Computed values

compound; space group; experiment; functional; E_form [eV atom⁻¹]
La2MnAs2Te; Pmmn; -; r2SCAN; -1.40
α-caesium lead iodide; Pm3̄m; CsPbI3 (Pnma): formation enthalpy = -538.9 kJ/mol (solution calorimetry in DMSO); rev-vdW-DF2; -0.99
ThMgNa₂O₄; P2/m; -; r2SCAN; -2.75
RuOsB2; Imm2; -; r2SCAN; -0.29
BaCrO₄ (barium chromate(VI)); P2₁/m; BaCrO4 (Pnma): formation enthalpy = -1428 kJ/mol (298 K); PBE; -2.42
Zr₆O; R3̄; -; r2SCAN; -0.88
Ru₃RbO₆; P1̄; -; r2SCAN+rVV10; -1.26
Cu₃Zr₄; R3̄m; -; r2SCAN; -0.03
Tl₃Lu; Pm3̄m; -; r2SCAN; -0.17
CrGeWO₆; P4₂nm; -; PBE; -1.85
Li2NdSn; Fm-3m; -; r2SCAN; -0.53
MnSbO₄H; P2₁; -; r2SCAN; -1.57